First-principles data

When 4H hexagonal Ag (+2% uniaxial strain parallel to [11-20]) is calculated with MEAM (force field), the mean atomic volume is 17.0 Å³ per atom. Measurements on unstrained Ag (P63/mmc) find a volume of 18.04 Å³/atom (diffraction).
We ran MACE-MPA-0 (machine-learned potential) on Y3Co (Cmcm) and found that its mean atomic volume is 26.1 Å³ per atom.
When ordered AgZnAl0.5Ga0.5Se3 (P1) is calculated with hybrid DFT (HSE06), the mean atomic volume is 24.4 Å³ per atom.
When UNiP2 (P4/nmm) is calculated with DFT-PBEsol, the mean atomic volume is 15.3 Å³ per atom.
We ran PET-MAD-S 1.6 (machine-learned potential) on Hf3SiO (Cmcm) and found that its mean atomic volume is 15.8 Å³ per atom.
When HfPdCuIn (F-43m) is calculated with DFT-PBEsol, the mean atomic volume is 16.5 Å³ per atom.
When BaPbTa2O6 (P4/mmm) is calculated with DFT-PBEsol, the mean atomic volume is 13.4 Å³ per atom.
When Zr3TaV8 (R3m) is calculated with DFT-PBEsol, the mean atomic volume is 15.6 Å³ per atom.
We ran N12 on Li2RhGa (F-43m) ((001) plane strained biaxially by +2.4%) and found that its mean atomic volume is 13.2 Å³ per atom. When unstrained Li2RhGa (F-43m) is measured, the volume is 13.72 Å³/atom (diffraction).
We ran rVV10 on C14H4S12 (P-1) ((001) plane strained biaxially by -2%) and found that its mean atomic volume is 14.8 Å³ per atom. Experiment gives unstrained C14H4S12 (P-1) a volume of 15.67 Å³/atom (292 K, diffraction).
When LiYbAg2Sb2 (P-3m1) ((0001) plane strained biaxially by -1.5%) is calculated with SevenNet-l3i5 (machine-learned potential), the mean atomic volume is 22.7 Å³ per atom.
We ran DFT-PBEsol on RbUO3Cl (P2_1/m) and found that its mean atomic volume is 20.8 Å³ per atom. Experiment gives it a volume of 20.88 Å³/atom (296 K, diffraction).
When In2GaP2As (Immm) (at 15 GPa) is calculated with PET-OMat-S (machine-learned potential), the mean atomic volume is 17.7 Å³ per atom.
When Cs2SiF2Br2Cl2 (Fmmm) is calculated with DFT (r2SCAN), the mean atomic volume is 30.0 Å³ per atom.
When Zr4TaGe3 (I4/mcm) is calculated with DFT-PBEsol, the mean atomic volume is 18.4 Å³ per atom.
When SnNb2O6 (C2/c) is calculated with PET-MAD-S 1.6 (machine-learned potential), the mean atomic volume is 13.0 Å³ per atom. Experiment gives it a volume of 12.87 Å³/atom (diffraction).
When ordered Cu5Al0.5In0.5 (P-62m) is calculated with revTPSS, the mean atomic volume is 12.3 Å³ per atom.
When SnS (P21/m) is calculated with r²SCAN+rVV10, the mean atomic volume is 24.2 Å³ per atom. Experiment gives SnS (Pnma) a volume of 24.19 Å³/atom (diffraction).
We ran DFT-PBEsol on CoCu7 (P2/m) and found that its mean atomic volume is 11.2 Å³ per atom.
When TiCo4Pt3 (I4/mmm) (under 9 GPa) is calculated with EAM (force field), the mean atomic volume is 12.6 Å³ per atom.
When HfV2N (Cmmm) is calculated with DFT-PBEsol, the mean atomic volume is 12.8 Å³ per atom.
We ran DFT-PBEsol on Mn3Si (Pm-3n) (under 2 GPa) and found that its mean atomic volume is 10.5 Å³ per atom. Experimentally, Mn3Si (Fm-3m) at ambient pressure has a volume of 11.67 Å³/atom (diffraction).
We ran HSEsol on Pd2ZrPb3 (Fmm2) and found that its mean atomic volume is 21.4 Å³ per atom.
When Rb3SiH7 (P4/mbm) is calculated with DFT (r2SCAN), the mean atomic volume is 15.8 Å³ per atom.